{"compound": "SnS", "space_group": "Pnma", "method": "LDA", "V/N [Å3/atom]": 23.0, "expt.": "volume 24.19 Å³/atom (diffraction)"}